DFT results

| formula | symmetry | case | method | remark | result | lab value |
|---|---|---|---|---|---|---|
| Sr3CaZr4O12 | Pm, No. 6 | - | DFT-PBEsol | - | optical absorption threshold at 10 per micron 4.279 eV; power reflection coefficient at 589 nm 15.03 %; n(589 nm) 2.266; absorption index k at 589 nm 0.000; n(193 nm) 2.247; absorption index k at 193 nm 1.526 | - |
| (100) ZrCoGe surface | Pnma, No. 62 | 13.0 Å slab | DFT-PBEsol | - | surface energy per unit area 2.32 J/m2 | - |
| TaS2 | R-3m, No. 166 | - | DFT-r2SCAN | - | density of electronic states g(E) within roughly 0.4 eV on either side of the Fermi level 0.436 states/eV per atom | - |
| (11-20) Sc2InS surface | R-3m, No. 166 | 3.5 Å slab | DFT-PBEsol | - | surface energy per unit area 1.28 J/m2 | - |
| MgPt2Al | P4/mmm, No. 123 | - | HSE12s+SOC | - | density of electronic states g(E) within roughly 0.2 eV on either side of the Fermi level 0.228 states/eV per atom; average Fermi velocity 8.339 10⁵ m/s | - |
| (001) SrHN surface | Cmcm, No. 63 | 10.8 Å slab | DFT-PBEsol | - | surface energy per unit area 0.33 J/m2 | - |
| WMoS3Se | Cm, No. 8 | neutral Mo self-interstitial, relative to the pure elements, supercell of 36 atoms | r2SCAN+D3(BJ) | - | defect formation enthalpy ΔH_f 3.68 eV | - |
| Pd2Ga | P-1, No. 2 | - | DFT-HSE06 | - | V/N 14.8 Å³/atom | Pd2Ga (Pnma): volume 14.54 Å³/atom (diffraction) |
| SnGaF5 | C2/c, No. 15 | Bi dopant on a Sn site, 25% Bi substitution | PBEsol+D3 | - | total magnetization of the cell 1 μB; highest spin magnetic moment among all atomic sites 0.557 μB | - |
| 2H-BaNiO3 | - | Al dopant on a Ni site, 1 of 6 replaced | OFR2 | doubtful: it includes the strain energy of another functional's geometry | substitutional energy -3.65 eV | - |
| Mg3ScZr2 | C2/m, No. 12 | neutral vacant Mg site (next to 6 Mg, 4 Sc and 2 Zr), relative to the pure elements, supercell of 36 atoms | PET-MAD-S 1.6 (machine-learned potential) | - | defect formation enthalpy ΔH_f 1.47 eV | - |
| InVSe2 | P-6m2 | (11-20) surface, 6.6 Å film | DFT-r2SCAN | - | mean NN distance 2.522 Å; slab thickness between the outermost nuclei 5.393 Å; shortest interatomic distance 2.327 Å | - |
| Rh3Ga2S2 | R-3m, No. 166 | - | rev-vdW-DF2 | - | V/N 16.3 Å³/atom | - |
| EuPd3 | - | (111)-oriented film, with a thickness of about 7 Å | DFT-HSE06 | - | vacuum work function 3.56 eV | - |
| ZrSnSe4 | - | neutral vacant Se site (site 2 of 3) in a sheet, relative to the pure elements, supercell of 36 atoms | DFT-r2SCAN | - | defect formation enthalpy ΔH_f 2.35 eV | - |
| (11-20) PtAu3 surface | R-3m, No. 166 | 5.7 Å slab | DFT-r2SCAN | - | density of electronic states g(E) within roughly 0.2 eV on either side of the Fermi level 0.462 states/eV per atom | - |
| Fe2Co2Pt | R3m, No. 160 | neutral Fe-on-Pt antisite defect, supercell of 35 atoms | DFT-PBEsol | - | density of electronic states g(E) within roughly 0.4 eV on either side of the Fermi level 1.109 states/eV per atom; spin polarisation near the Fermi level -48.81 %; total magnetization of the cell 64.56 μB; highest spin magnetic moment among all atomic sites 2.720 μB | - |
| W2Mo3S6Se4 | Cm, No. 8 | neutral vacant W site (next to 3 S and 3 Se), supercell of 30 atoms | r2SCAN+rVV10 | doubtful: the moment doesn't fit the electron count, so bands are partly filled on this k-mesh | total magnetization of the cell 0.667 μB; highest spin magnetic moment among all atomic sites 0.192 μB | - |
| ScTi2Zn6 | P6/mmm | (10-10) surface, 12.7 Å film | r2SCAN+rVV10 | - | surface energy per unit area 1.96 J/m2 | - |
| Pd5Cu3 | Cmmm, No. 65 | neutral vacant Pd site (site 2 of 3), in the palladium-rich limit, using a cell of 32 atoms | r2SCAN+D3(BJ) | - | defect formation enthalpy ΔH_f 1.53 eV | - |
| (11-20) Mo4C3 surface | R3m, No. 160 | 6.0 Å slab | HSE12 | doubtful: it includes the strain energy of another functional's geometry | surface energy per unit area 2.71 J/m2 | - |
| Pd6Cu5Ge | Cmmm, No. 65 | - | DFT-r2SCAN | - | V/N 13.4 Å³/atom | - |
| MnAlSi | P4/nmm | (001) surface, 22.8 Å film | v2-sregTM | - | vacuum work function 4.73 eV | - |
| (100) CuInSn surface | P4/nmm, No. 129 | 6.7 Å slab | DFT-r2SCAN | doubtful | density of electronic states g(E) within roughly 0.2 eV on either side of the Fermi level 0.522 states/eV per atom | - |
| Mn2Cr3FeO8 | R-3m, No. 166 | neutral Fe-on-Cr antisite defect, relative to the pure elements, supercell of 28 atoms | DFT-r2SCAN | - | defect formation enthalpy ΔH_f 1.99 eV | - |
| Ga3Al2N2As3 | R3m, No. 160 | - | DFT-PBEsol | - | density of electronic states g(E) within roughly 0.2 eV on either side of the Fermi level 0.086 states/eV per atom | - |
| Fe3Pt2Ni3 | P4mm | neutral Pt vacancy (next to 8 Fe and 4 Ni), 32-atom cell | DFT-PBEsol | - | density of electronic states g(E) within roughly 0.4 eV on either side of the Fermi level 1.080 states/eV per atom; spin polarisation near the Fermi level -35.79 %; total magnetization of the cell 42.8 μB; highest spin magnetic moment among all atomic sites 2.893 μB | - |
| BeCdSi2P4 | Ama2, No. 40 | - | r2SCAN+rVV10 | doubtful: it includes the strain energy of another functional's geometry | formation energy per atom -0.20 eV/atom | - |
| NaTlS2 | C2/m, No. 12 | - | DFT-r2SCAN | - | bulk modulus K 46 GPa | - |
| Cd3Zn2SeTe4 | Imm2, No. 44 | - | DFT-r2SCAN | - | calculated E_gap 1.16 eV | - |
| Zr3Ti2NbN6 | P3m1 | - | DFT-PBEsol | - | bulk modulus K 285 GPa | - |
| InGaN2 | Cm, No. 8 | C dopant on a N site (site 8 of 8), 1 of 16 replaced | DFT-PBEsol | - | substitutional energy 3.23 eV | - |